## rock salt lead telluride
DFT-PBEsol results
B0: 45 GPa
measured: bulk modulus 45.6 GPa (rock salt, 0 K, ultrasonic wave velocity in single crystal)

## Sc2Au2Cd3 in C2/m
PET-MAD-S 1.6 (machine-learned potential) results
B0: 75 GPa